Within QSGW with the vertex, rock-salt SrTe (Fm-3m) (on the r2SCAN+rVV10 structure) is found to have a theoretical minimum direct band gap of 4.14 eV. In experiments on it, the smallest direct gap is 3.6 eV (optical spectroscopy). Within optB88-vdW, NdVO<sub>4</sub> (neodymium vanadate) (I4<sub>1</sub>/amd, #141) (remark: 4f levels left out) is found to have a theoretical minimum direct band gap of 2.91 eV. Measurements on NdVO4 (I41/amd) find an optical gap of 3.72 eV (zircon, single crystal, 298 K, direct, from Urbach-edge fit, optical absorption). half-Heusler ZrNiSn (F-43m) (on the r2SCAN structure) was studied in r2SCAN0, where its theoretical minimum direct band gap equals 2.05 eV. Experiment gives ZrNiSn (F-43m) a smallest direct gap of 1.0 eV (half-Heusler, single crystal, optical reflectivity with Kramers-Kronig analysis). Tl<sub>2</sub>Hg<sub>3</sub>S<sub>4</sub> (C2/c, #15) was studied in HSEsol, where its theoretical minimum direct band gap equals 2.40 eV.